Formula	Space group	System	Method	Remark	low-frequency dielectric constant	observed
tetragonal ordered Cd₀.₅Zn₀.₅S	P4̄m2, No. 115	biaxial ε_∥ = +1%, (110) plane	GGA-PBE	doubtful	10.1	-
orthorhombic LiMgN	Pnma, No. 62	biaxial ε_∥ = -3%, (100) plane	GGA-PBEsol	-	10.9	-
alpha-quartz GeO₂	-	-	GGA-PBE	-	6.3	GeO2 (P42/mnm): static permittivity 14.5 (single crystal, in the basal plane, infrared reflectance)
SnSi2C3	P63mc	-	GGA-PBEsol	-	11.6	-
orthorhombic AlNbO₄	Pbcn, No. 60	biaxial ε_∥ = -1.2%, (001) plane	r²SCAN	-	71.3	unstrained AlNbO4 (C2/m): static permittivity 12 (ceramic, at microwave frequency)
defect chalcopyrite HgGa₂Se₄	I4̄, No. 82	-	GGA-PBEsol	doubtful	13.4	-
cubic Si	I4̄3m, No. 217	+2.4% axial strain in the [001] direction	GGA-PBE	-	12.2	unstrained Si (diamond structure, Fd-3m): static permittivity 11.9 (298 K)
tetragonal SrFCl	P4/nmm, No. 129	fixed BaFCl cell	GGA-PBE	-	34.5	-
BeZn3Te4	P3m1	-	GGA-PBEsol	-	10.3	-
cubic TiPtSn	F4̄3m, No. 216	fixed TiPtGe cell	GGA-PBE	-	22.7	-
tetragonal ordered Hf₀.₂₅Zr₀.₂₅Ti₀.₅O₂	I4̄, No. 82	fixed HfZrGe₂O₈ cell	GGA-PBE	-	31.1	-
alpha-NaAlO2	R-3m	-2.4% biaxial strain in the (0001) plane	GGA-PBE	-	8.0	-
tetragonal BiOBr	P4/nmm	-	PBE+D3(BJ)	-	40.0	-
tetragonal PbTiO₃	P4mm, No. 99	biaxial ε_∥ = +2%, (001) plane	r²SCAN	-	74.3	unstrained PbTiO3 (tetragonal perovskite, P4mm): static permittivity 200 (298 K)
cubic SrF₂	Fm3̄m, No. 225	-	AM05	-	7.6	static permittivity 6.45 (single crystal, 300 K, at 8.5 GHz)
magnesite (MgCO₃)	R3̄c, No. 167	biaxial ε_∥ = +1%, (0001) plane	GGA-PBE	-	7.3	unstrained MgCO3 (R-3c): static permittivity 8.1 (291 K, at 200 kHz)
LuAlO3	R3c	-0.8% biaxial strain in the (0001) plane	GGA-PBEsol	-	17.9	LuAlO3 (hexagonal): static permittivity 10 (film, accumulation capacitance)
orthorhombic NaNbO₃	Amm2, No. 38	-	GGA-PBEsol	-	216.5	NaNbO3 (perovskite, Pbcm): static permittivity 350
2H-CuGaO₂	P6₃/mmc, No. 194	(0001) in-plane biaxial strain of +2%, no out-of-plane cell relaxation	r²SCAN	-	10.3	-
trigonal ordered Mg₀.₅Zn₀.₅O	P3m1, No. 156	-	r²SCAN	-	7.2	-
trigonal LaLuO₃	P3̄m1, No. 164	-	GGA-PBEsol	-	22.2	LaLuO3 (perovskite, Pnma): static permittivity 22 (single crystal)
rhombohedral ScAlO₃	R3c, No. 161	-	GGA-PBEsol	-	15.4	-
monoclinic MgH₄O₂Cl₂	C2/m, No. 12	+3.38% shear deformation between [001] and [010]	GGA-PBE	-	5.4	-
NaBeAs	F-43m	-	GGA-PBE	-	13.3	-
monoclinic TiSi₂O₆	C2, No. 5	biaxial ε_∥ = -1%, (100) plane	GGA-PBEsol	-	5.6	-
TiGeO4	Cmmm	at 5 GPa	GGA-PBEsol	doubtful	48.6	-
rhombohedral Ga₂LuAlO₆	R3, No. 146	-	GGA-PBE	-	15.9	-
rhombohedral ordered Sc₀.₅Al₀.₅N	R3̄m, No. 166	-	LDA	-	30.6	-
orthorhombic Mg₄H₇F	Amm2, No. 38	-	GGA-PBEsol	-	9.6	-
rhombohedral KYS₂	R3̄m, No. 166	-	GGA-PBE	-	12.4	-
hexagonal La₂O₂S	-	biaxial ε_∥ = +1.2%, (112̄0) plane	GGA-PBEsol	-	16.9	-
Mg2ZnO3	P-3m1	+2% biaxial strain in the (0001) plane	r²SCAN	-	8.4	-